Simulation summary

Al2W3Ti3 (R32, #155) / PBEsol / computed energy gap 0.00 eV
Zr2VCN2 (I4mm, #107) / PBEsol / total magnetic moment per atom 0.07 μB per atom
AlScYN3 (P3m1, #156) / PBE / direction-averaged hole mass mh (harmonic mean) 0.429 mₑ
CuAu-ordered InGaP2 (P-4m2), +1.5% biaxial strain in the (001) plane / rev-vdW-DF2 / computed energy gap 0.68 eV; vs experiment: InGaP2 (phase not stated): band gap 1.83 eV (p-type)
LiBeAs (P4/nmm) / PBEsol / lowest Γ-point phonon frequency excluding acoustic modes (imaginary reported as negative) 112.0 cm-1 / orientation-averaged phonon thermal conductivity at 300 K 10.07 W/m-K / κ_lat ⊥ c at 300 K 12.59 W/m-K / orientation-averaged phonon thermal conductivity at 300 K for isotopically pure material 10.10 W/m-K
NbHfCN (I41md, #109) / PBEsol / mean density of states in a window of roughly ±0.2 eV centred on EF 0.303 states/eV per atom / Voigt–Reuss–Hill shear modulus 189.2 GPa / modulus of elasticity (Hill average) 465.8 GPa / elastic constant C11 648.6 GPa / elastic constant C12 127.5 GPa / elastic constant C13 112.6 GPa
CuZnN (F-43m) / r²SCAN+rVV10 / mean atomic volume 10.8 Å³/atom
NbHfN2 (P-6m2, #187) / revPBE / mean atomic volume 11.4 Å³/atom
AgK3Br4 (Pm-3m, #221) / PBEsol / bulk modulus 21 GPa
zinc-blende CdTe (F-43m), +1.5% biaxial strain in the (001) plane / HSE06@PBE / computed energy gap 1.35 eV; vs experiment: unstrained CdTe (F-43m): band gap 1.5 eV (single crystal, 300 K, photoacoustic absorption edge)
HfTa2C3 (I4/mmm, #139) / PBEsol / formation energy from the elements -0.80 eV/atom
Al3Cu2 (P-3m1, #164), +1% biaxial strain in the (0001) plane / PBEsol / lattice parameter a 4.139 Å / unit cell dimension c 4.966 Å / mass density 4.690 g/cm3 / avg. NN distance rNN 2.456 Å / shortest Al nearest-neighbour distance 2.442 Å / largest Al–ligand distance in the first coordination shell 2.959 Å; vs experiment: unstrained Al3Cu2 (P-3m1): a = 4.106, c = 5.094 Å (powder)
antifluorite Rb2Se, at 2 GPa / HSE06 / computed minimum vertical band gap 3.501 eV
AlBNP (R3m), +4.5% shear strain between [1-100] and [0001] / PBE0@PBE / computed minimum vertical band gap 3.168 eV
half-Heusler MgLiAs, at 10 GPa / GW (G0W0@PBEsol) / computed energy gap 1.89 eV
hexagonal GaN / GW (G0W0@PBEsol) / computed energy gap 3.16 eV; vs experiment: band gap 3.4 eV (hexagonal)